Compound & Symmetry & System & Method & Volume [Å3/atom] & experiment \\
\hline
Zn2SeTe & P-4m2 & +2% uniaxial strain along [110] & Stillinger-Weber (force field) & 25.8 & - \\
In₃Ga₂Sb₄As & Imm2, #44 & - & PET-OMat-S (machine-learned potential) & 32.5 & - \\
B33 HfPt & Cmcm & - & PET-OMAD-S (machine-learned potential) & 18.3 & HfPt (Pm-3m): volume = 16.85 Å³/atom (diffraction) \\
C14 TiMn₂ & - & - & MACE-MPA-0 (machine-learned potential) & 12.7 & volume = 13.27 Å³/atom (diffraction) \\
Al₂SiO₅ & Pnnm, #58 & under uniaxial strain of +4.5% in the [001] direction & rigid-ion Morse (force field) & 10.6 & unstrained Al2SiO5 (Pnnm): volume = 10.70 Å³/atom (298 K, diffraction) \\
Cs2Pb2Cl3Br3 & Cm & -0.8% biaxial strain in the (100) plane & LDA & 36.2 & - \\
ordered Sc₀.₇₅In₀.₂₅N & R-3m, #166 & under uniaxial strain of -0.75% in the [1-100] direction & CHGNet 0.3.0 (machine-learned potential) & 11.8 & - \\
PbGeC₂ & P-4m2, #115 & - & PBEsol & 14.8 & - \\
Ga₅AlN₆ & R3, #146 & under uniaxial strain of +1.6% in the [0001] direction & GFN1-xTB (tight binding) & 13.0 & - \\
B2 MgAg & Pm-3m & - & optB88-vdW & 18.2 & volume = 17.64 Å³/atom (diffraction) \\
4H-Ge & - & +0.75% isotropic strain within the (10-10) plane & GFN1-xTB (tight binding) & 24.6 & unstrained Ge (Fd-3m): volume = 22.64 Å³/atom (298 K, diffraction) \\
La₂BiSb₃ & Aem2, #39 & -2% isotropic strain within the (001) plane & PET-MAD-S 1.6 (machine-learned potential) & 30.6 & - \\